compound; space group; system; measured; method; remark; result
CuInPt2; P4/mmm, No. 123; -; -; DFT-LDA; -; mean density of states in a window of roughly ±0.4 eV centred on E_F 0.282 states/eV per atom
rock-salt SnSe; Fm-3m; (001) surface, 14.9 Å film; SnSe (orthorhombic (GeS-type, Pnma)): ionisation energy = 4.92 eV ((100) face, XPS secondary cut-off); DFT (PBEsol); -; E_vac − E_VBM 4.06 eV
Li3PS4; I-42m; neutral P-on-S antisite, 32-atom cell; -; r2SCAN+D4; -; "M_tot per cell 1 μB; maximum atom-resolved spin moment 0.279 μB"
GaGdMg; P-62m, No. 189; (10-10) face, 18.8 Å thick layer; -; DFT (r2SCAN); doubtful; "mean density of states in a window of roughly ±0.2 eV centred on E_F 0.353 states/eV per atom; electron spin polarization in an energy window around E_F -22.73 %"
tungsten trisulfide (WS3); P4/ncc, No. 130; 2D slab, 2 monolayers; -; DFT (PBE); -; electron affinity χ 4.76 eV
zinc oxide (ZnO); -; -; band gap = 3.37 eV (wurtzite); PBE+U; -; computed min. direct gap 1.430 eV
GeO8Si3; Cmmm, No. 65; neutral antisite Ge on the Si sublattice (Ge_Si) (site 1 of 2), 24 atoms/cell; -; PBEsol+D3(BJ); -; "computed largest gap near E_F 3.371 eV; computed ε(lowest unoccupied) − ε(highest occupied) 3.371 eV"
SSe3Ta2; P3m1, No. 156; -; -; r2SCAN+D3(BJ); -; "cell parameter a 3.415 angstrom; lattice constant c 12.62 angstrom"
PbSSe2Sn3Te; Pmmm, No. 47; -; -; DFT-LDA; -; bulk elastic modulus 58 GPa
MgSSnTe; R3m, No. 160; As atom occupying a S lattice site (As_S), 1 of 13 replaced; -; PBE+D3(BJ); doubtful: it includes the strain energy of another functional's geometry; substitution energy 1.37 eV
C2SiTi; P3m1, No. 156; In atom occupying a Si lattice site (In_Si) (site 3 of 3), 11.1% In doping; -; DFT (PBEsol); -; "cell parameter a 3.213 angstrom; lattice constant c 15.94 angstrom; avg. dopant–NN distance (4 neighbors) 2.193 angstrom; relative variation of the volume per atom 2.533 %"
HfNbO4; Pmmn; (100) surface, 3.6 Å film; -; DFT (PBE); -; computed band gap E_g 0.00 eV
MoS3SeV; P3m1, No. 156; P atom occupying a Se lattice site (P_Se), 1 of 4 replaced; -; SevenNet-0 (machine-learned potential); doubtful: it includes the strain energy of another functional's geometry; substitution energy 0.54 eV
ZrVTeS7; P1; -; -; TPSS; doubtful: it includes the strain energy of another functional's geometry; excess enthalpy over a mechanical mixture of P422 ZrVTe8 and P422 ZrVS8 14.38 meV per atom
MoSeTe; P-3m1, No. 164; 2D slab, 4 monolayers; -; PET-OMat-S+D3(BJ) (machine-learned potential); -; cleavage energy E_cl 0.54 J m⁻²
Ir3O8Sn; P2/m, No. 10; neutral H at an interstitial site (H_i), 24 atoms/cell; -; DFT (PBE); -; mean density of states in a window of roughly ±0.4 eV centred on E_F 0.363 states/eV per atom